DFT results

Formula & Space group & System & Method & Remark & Result & experiment \\
\hline
IrSn2 & Fm-3m & +1.6% biaxial strain in the (001) plane, other dimensions held & LAK & - & electronic density of states near the Fermi level (within about 0.2 eV) 0.403 states/eV per atom; average Fermi velocity 8.030 10⁵ m/s & - \\
RuCo6Ni intermetallic & P4/mmm & - & SOGGA & - & electronic density of states near the Fermi level (within about 0.2 eV) 1.356 states/eV per atom; near-EF spin polarization -24.44 %; maximum site-projected spin moment 1.597 Bohr magnetons & - \\
BaCaMn4As4 (barium calcium manganese arsenide) & Pm & under biaxial strain of +2% in the (001) plane & WC & - & electronic density of states near the Fermi level (within about 0.2 eV) 0.703 states/eV per atom; near-EF spin polarization 1.69 %; maximum site-projected spin moment 3.196 Bohr magnetons & - \\
NiCu5 intermetallic & Cmmm & P = 2.5 GPa & DFT (PBEsol) & - & electronic density of states near the Fermi level (within about 0.2 eV) 0.381 states/eV per atom & - \\
MgTi3C (magnesium titanium carbide) & Pm-3m & cell parameters taken from MgZr3C & WC & - & electronic density of states near the Fermi level (within about 0.2 eV) 0.796 states/eV per atom & - \\
NaGeBi & P63mc & - & DFT (PBEsol) & - & electronic density of states near the Fermi level (within about 0.2 eV) 0.124 states/eV per atom & - \\
Mn2Fe5Pt intermetallic & P4mm & - & DFT (PBEsol) & - & electronic density of states near the Fermi level (within about 0.2 eV) 1.094 states/eV per atom; near-EF spin polarization 20.20 %; maximum site-projected spin moment 2.750 Bohr magnetons & - \\
Ti2BAs & Cmcm & cell parameters taken from Zr2BAs & hybrid DFT (HSE06) & - & electronic density of states near the Fermi level (within about 0.2 eV) 0.368 states/eV per atom & - \\
PtPd2Au intermetallic & P4/mmm & under biaxial strain of +2% in the (001) plane & DFT (LDA) & - & electronic density of states near the Fermi level (within about 0.2 eV) 1.421 states/eV per atom; average Fermi velocity 2.825 10⁵ m/s; direction-averaged in-plane stress σip (positive for tension) 2.829 GPa & - \\
Y2Pt2In & P4/mbm & -1.5% biaxial strain in the (001) plane & HSE12s+SOC & doubtful & electronic density of states near the Fermi level (within about 0.2 eV) 0.478 states/eV per atom & - \\
MoAu5 intermetallic & Cmmm & - & DFT (r2SCAN) & not the ground state & electronic density of states near the Fermi level (within about 0.2 eV) 0.488 states/eV per atom; near-EF spin polarization 7.68 %; G_VRH 28.12 GPa; VRH-averaged elastic modulus E 79.29 GPa; maximum site-projected spin moment 2.560 Bohr magnetons; VRH Poisson's ratio 0.410 & - \\
Fe5Co2Ni intermetallic & Cmm2 & [100] axis strained by +2%, remaining dimensions unchanged & SOGGA & - & electronic density of states near the Fermi level (within about 0.2 eV) 1.115 states/eV per atom; near-EF spin polarization -40.60 %; maximum site-projected spin moment 2.457 Bohr magnetons & - \\
WSn2S2Se4 & P3m1 & at 3 GPa & DFT (r2SCAN) & - & electronic density of states near the Fermi level (within about 0.2 eV) 0.169 states/eV per atom & - \\
Ca4Mn3Zn intermetallic & Pmm2 & P = 3 GPa & DFT (PBEsol) & - & electronic density of states near the Fermi level (within about 0.2 eV) 0.914 states/eV per atom; near-EF spin polarization -46.80 %; maximum site-projected spin moment 3.402 Bohr magnetons & - \\
PdNiInSb (palladium nickel indium antimonide) & P4mm & - & DFT (PBEsol) & - & electronic density of states near the Fermi level (within about 0.2 eV) 0.385 states/eV per atom; average Fermi velocity 5.767 10⁵ m/s & - \\
UPSe & P4/nmm & - & DFT (PBEsol) & - & electronic density of states near the Fermi level (within about 0.2 eV) 1.936 states/eV per atom; near-EF spin polarization 79.02 %; maximum site-projected spin moment 1.965 Bohr magnetons & ordered moment = 1.35 μB (for U, 4 K, neutron powder diffraction) \\
ordered Ta0.6Nb0.4C & Immm & ε_biax = +2.25% in the (010) plane, all other strains zero & hybrid DFT (HSE06) & - & electronic density of states near the Fermi level (within about 0.2 eV) 0.299 states/eV per atom & - \\
WPt4 intermetallic & I4/m & - & DFT (PBEsol) & - & electronic density of states near the Fermi level (within about 0.2 eV) 0.854 states/eV per atom & - \\
Ca2Au2AsSb & P3m1 & under biaxial strain of +2% in the (0001) plane & MN15-L & - & electronic density of states near the Fermi level (within about 0.2 eV) 0.085 states/eV per atom & - \\
LaLuAsBi & R3m & - & DFT (r2SCAN) & - & electronic density of states near the Fermi level (within about 0.2 eV) 0.123 states/eV per atom & - \\
InGa2Se4 (indium gallium selenide) & P-42m & under biaxial strain of -1.2% in the (100) plane & DFT (LDA) & - & electronic density of states near the Fermi level (within about 0.2 eV) 0.318 states/eV per atom & - \\
Ni3AuIn2 intermetallic & P6/mmm & under biaxial strain of -0.8% in the (0001) plane & DFT (LDA) & - & electronic density of states near the Fermi level (within about 0.2 eV) 0.766 states/eV per atom; ΔE vs. the undeformed cell 2.030 meV/atom; direction-averaged in-plane stress σip (positive for tension) -2.494 GPa & - \\
TiSnTaS6 (titanium tin tantalum sulfide) & P3m1 & -0.5% strain applied along the [11-20] axis & r²SCAN+D3(BJ) & - & electronic density of states near the Fermi level (within about 0.2 eV) 0.296 states/eV per atom; ΔE vs. the undeformed cell 0.233 meV/atom; uniaxial tensile stress (negative in compression) -0.735 GPa & - \\
Ag2CdPbO4 (silver cadmium lead oxide) & P2/m & cell parameters taken from Na2CdPbO4 & WC & - & electronic density of states near the Fermi level (within about 0.2 eV) 0.318 states/eV per atom & - \\